DFT results

r2SCAN+U run on gamma-Ti3O5 (C2/c) finished: B/G = 2.20, longitudinal sound velocity vL = 8.50 km s⁻¹, vt = 4.52 km s⁻¹, average sound speed v_avg = 5.05 km s⁻¹, Debye temperature TD = 678 K, minimal lattice thermal conductivity (k_min) = 2.0 W/(m K)
r²SCAN run on Ba8CaAu4 (C2/m) (remark: metallic, and in good metals electrons carry most of the heat) finished: B/G = 2.21, longitudinal sound velocity vL = 2.13 km s⁻¹, vt = 1.13 km s⁻¹, average sound speed v_avg = 1.27 km s⁻¹, Debye temperature TD = 103 K, minimal lattice thermal conductivity (k_min) = 0.18 W/(m K)
r²SCAN run on PuRuB2 (Pnma) (remark: metallic, and in good metals electrons carry most of the heat) finished: B/G = 1.65, longitudinal sound velocity vL = 5.38 km s⁻¹, vt = 3.11 km s⁻¹, average sound speed v_avg = 3.46 km s⁻¹, Debye temperature TD = 443 K, minimal lattice thermal conductivity (k_min) = 1.2 W/(m K)
r²SCAN run on Gd4B4O11F2 (C2/c) finished: B/G = 2.14, longitudinal sound velocity vL = 6.06 km s⁻¹, vt = 3.25 km s⁻¹, average sound speed v_avg = 3.63 km s⁻¹, Debye temperature TD = 497 K, minimal lattice thermal conductivity (k_min) = 1.5 W/(m K)
r2SCAN+rVV10 run on PbC12N4H10Cl2 (P-1) finished: B/G = 2.11, longitudinal sound velocity vL = 3.05 km s⁻¹, vt = 1.64 km s⁻¹, average sound speed v_avg = 1.83 km s⁻¹, Debye temperature TD = 236 K, minimal lattice thermal conductivity (k_min) = 0.66 W/(m K)
r²SCAN run on Sr6BiAl(BO3)6 (R-3) finished: B/G = 1.95, longitudinal sound velocity vL = 5.67 km s⁻¹, vt = 3.13 km s⁻¹, average sound speed v_avg = 3.49 km s⁻¹, Debye temperature TD = 449 K, minimal lattice thermal conductivity (k_min) = 1.2 W/(m K)
r2SCAN+rVV10 run on Rb6HgS4 (P6_3mc) finished: B/G = 2.33, longitudinal sound velocity vL = 3.07 km s⁻¹, vt = 1.60 km s⁻¹, average sound speed v_avg = 1.79 km s⁻¹, Debye temperature TD = 166 K, minimal lattice thermal conductivity (k_min) = 0.34 W/(m K)
r2SCAN+rVV10 run on PbTe (P6_3/mmc) finished: B/G = 1.97, longitudinal sound velocity vL = 3.02 km s⁻¹, vt = 1.66 km s⁻¹, average sound speed v_avg = 1.85 km s⁻¹, Debye temperature TD = 169 K, minimal lattice thermal conductivity (k_min) = 0.33 W/(m K) [experimental value: PbTe (Fm-3m): transverse speed of sound = 1610 m/s (300 K, ultrasonic pulse-echo), mean speed of sound = 1.87 km/s (polycrystal, pulse-echo ultrasound), Debye temperature = 130 K (calorimetric); PbTe (rock-salt, Fm-3m): longitudinal speed of sound = 2910 m/s (ultrasonic)]
r²SCAN run on Mg2Rh3Bi (P-3m1) (remark: metallic, and in good metals electrons carry most of the heat) finished: B/G = 2.29, longitudinal sound velocity vL = 4.76 km s⁻¹, vt = 2.50 km s⁻¹, average sound speed v_avg = 2.80 km s⁻¹, Debye temperature TD = 330 K, minimal lattice thermal conductivity (k_min) = 0.86 W/(m K)
r2SCAN+rVV10 run on Tl3YBi2S6 (C2/m) finished: B/G = 1.92, longitudinal sound velocity vL = 3.52 km s⁻¹, vt = 1.95 km s⁻¹, average sound speed v_avg = 2.18 km s⁻¹, Debye temperature TD = 217 K, minimal lattice thermal conductivity (k_min) = 0.47 W/(m K)
r²SCAN run on LaCo6Ge4 (P-6m2) (remark: metallic, and in good metals electrons carry most of the heat) finished: B/G = 1.57, longitudinal sound velocity vL = 5.13 km s⁻¹, vt = 3.01 km s⁻¹, average sound speed v_avg = 3.34 km s⁻¹, Debye temperature TD = 413 K, minimal lattice thermal conductivity (k_min) = 1.1 W/(m K)
r²SCAN run on Cu5O4(AsO4)2 (P-1) finished: B/G = 2.03, longitudinal sound velocity vL = 4.91 km s⁻¹, vt = 2.68 km s⁻¹, average sound speed v_avg = 2.99 km s⁻¹, Debye temperature TD = 393 K, minimal lattice thermal conductivity (k_min) = 1.1 W/(m K)